According to RPBE, the (111) surface of L12 CoNi3 (Pm-3m) (remark: on (111), next to Co and Ni) has a DFT-RPBE N$_{2}$ dissociation barrier relative to the adsorbed molecule of 2.40 eV, an activation barrier E$_{a}$ for dissociating gaseous N$_{2}$ on the surface, calculated with the RPBE functional of 2.15 eV, a RPBE energy of N$_{2}$ fragments coadsorbed on neighboring sites of 1.12 eV and an E$_{TS}$ for N$_{2}$ dissociation in RPBE of 2.147 eV.

According to r2SCAN+D4, Er2SbI2 (P-3m1) has an elongation ratio of the Wulff shape of 1, a flatness of the Wulff construction of 5.82, a Wulff area fraction of the main facet family of 72 %, an area-averaged γ of the equilibrium crystal shape (ECS) of 0.19 J/m² and an E$_{form}$ (5 nm NP) of -1.371 eV per atom.

At the r2SCAN level, La$_{2}$Pd$_{3}$Ga$_{2}$(112) surface (#63) shows a work function of 3.38 eV.

At the r2SCAN+rVV10 level, BiAl₂S₄ (P4/nnc, no. 126) shows a bulk modulus B of 29 GPa.

At the r2SCAN level, Mo$_{3}$B$_{2}$ (#127) shows a V/N of 11.4 Å³ per atom.

At the r2SCAN+U level, Cr$_{4}$Sn$_{3}$Ru(PO$_{4}$)$_{8}$ (#8) (remark: the magnetic order is undecided) shows a net spin moment of 0.29 μ_B/atom.

At the r2SCAN level, Sr2CdWO6 (P21/c) shows a bulk modulus B of 137 GPa.

At the r2SCAN level, the (001) surface of SrBe2N2 (I4/mcm) shows a surface energy per unit area of 1.12 J/m².

In experiments on MgMoO4 (C2/m), the formation enthalpy is -1400.1 kJ/mol (298 K). According to r2SCAN, β-MgMoO4 (C2/m) has a ΔE$_{f}$ of -2.51 eV per atom.

According to r2SCAN+rVV10, AgVAs2Se6 (P1) has a V/N of 24.5 Å³ per atom.

Experiment gives GeN2 (Pa-3) a bulk modulus of 284 GPa. According to r2SCAN, pyrite-type GeN2 (Pa-3) has a bulk modulus B of 274 GPa.

At the r2SCAN level, the (130) surface of Hf2ZrAlN (Cmcm) (remark: on (130), with the saddle 0.66 eV below the gas) shows a r2SCAN activation energy for H$_{2}$O dissociation from the gas phase of 0.00 eV.

At the r2SCAN+rVV10 level, Ca$_{2}$AgO$_{2}$Br$_{2}$ (#139) shows a bulk modulus B of 54 GPa.

At the r2SCAN level, a neutral Se vacancy in MgZn3Se4 (I-42m) shows a change in net spin moment caused by a single vacancy of 0.00 Bohr magnetons.

According to HSE06, 3R-LaCuO$_{2}$ has a ΔE$_{f}$ of -2.43 eV per atom.

At the r2SCAN level, Hf$_{24}$Mo$_{8}$C$_{32}$O (#8) (without spin polarization) shows a ΔE$_{f}$ of -0.80 eV per atom.

At the HSE06 level, (CS$_{2}$)(S$_{12}$) (#166) shows a calculated direct band gap of 3.50 eV.

At the DD-r2SCANH with spin-orbit coupling level, CuBe$_{2}$GaTe$_{4}$ (#121) shows a DD-r²SCANH E$_{g}$(min. direct) − E$_{g}$(fundamental) of 0.69 eV.

At the r2SCAN level, Sr3PbI8 (P-1) shows a V/N of 42.3 Å³ per atom.

At the PBEsol level, HfTi$_{3}$(30$\bar{3}$1) surface (#194) shows a surface energy per unit area of 2.10 J/m².

According to r2SCAN, V3MoRu2 (P-3m1) has a mass density of 9.17 g/cc, an energy relative to competing phases of -4 meV per atom, an E$_{coh}$ of 5.69 eV per atom and a D(E$_{F}$) of 0.84 per eV per atom.

According to r2SCAN, LaGdAl$_{4}$ (#216) has a maximum local magnetic moment of 7.33 Bohr magnetons, a magnetization of 0.70 T, a Fermi-level spin polarization magnitude of 32 % and a min(E$_{non}$-FM) − E$_{FM}$ of 18 meV per magnetic atom.

According to r2SCAN+U, PbV$_{4}$O$_{9}$ (#85) has a maximum local magnetic moment of 0.70 Bohr magnetons, a magnetization of 0.00 T and a min(E$_{non}$-FM) − E$_{FM}$ of -2 meV per magnetic atom.

According to r2SCAN, rock-salt NbC has a line resistivity at 8 nm linewidth and 300 K (square cross-section, r2SCAN) of 28.3 μΩ·cm.

At the r2SCAN level, the (221) surface of Ti8C3N2 (C2/m) (remark: on (221), next to Ti) shows a r2SCAN dissociative adsorption energy of H$_{2}$O (adjacent fragments) of -2.53 eV.

According to PBEsol, HfTi5C5 (C2/m) has a bulk modulus B of 224 GPa.

According to r2SCAN, La$_{3}$MgAl$_{2}$ (#164) has a mass density of 4.75 g/cc, an energy relative to competing phases of 43 meV per atom, an E$_{coh}$ of 3.76 eV per atom and a D(E$_{F}$) of 0.59 per eV per atom.

At the HSE06 level, Ba3Si2As4 (C2/c) shows a calculated direct band gap of 1.40 eV and a calculated E$_{gap}$ with SO coupling of 1.32 eV.

According to an optimally tuned hybrid (PBE-based), suredaite (PbSnS$_{3}$) has a tuned SR EXX fraction of 20.7 % and a spatial spread of the Wannier orbital on which the hybrid functional is tuned of 2.83 Å².

According to r2SCAN+rVV10, Sr$_{5}$Nb$_{4}$O$_{15}$(0001) surface (#165) has an electron affinity χ from a semilocal functional of 2.22 eV and an E$_{vac}$ − E$_{VBM}$ (semilocal DFT) of 5.64 eV.

At the the study of adsorption in HSE06+D4 (starting from r2SCAN+rVV10's structures) level, Sr$_{3}$AlSb$_{3}$(010) surface (#64) (slab: large) (remark: at this coverage) shows a H* adsorption energy ΔE$_{ads}$ (hybrid DFT, HSE06+D4) of -1.09 eV.

In the lab, Mn5Si3 (P63/mcm) shows an ordered moment of 2.3 μB (for Mn, the largest of the sites' moments). According to r2SCAN, hexagonal Mn$_{5}$Si$_{3}$ has a maximum local magnetic moment of 3.25 Bohr magnetons, a magnetization of 1.62 T, a Fermi-level spin polarization magnitude of 8 % and a min(E$_{non}$-FM) − E$_{FM}$ of 88 meV per magnetic atom.